| Compound | Symmetry | Case | experiment | Theory | Lattice thermal conductivity along c at 300 K by the Boltzmann equation in r2SCAN [W/(m K)] |
|---|---|---|---|---|---|
| orthorhombic LaLuO3 | Pnma | temperature: 300 | - | r2SCAN meta-GGA | 2.90 |
| trigonal LiLuPt3Be13 | P3m1 | temperature: 300 | - | r2SCAN meta-GGA | 4.13 |
| layered LiCoO2 | - | temperature: 300 | thermal conductivity 4 W/(m K) (polycrystal, 280 K, steady-state) | r2SCAN meta-GGA | 8.28 |
| SnGeSiO6 | P312 | temperature: 300 | - | r2SCAN meta-GGA | 32.20 |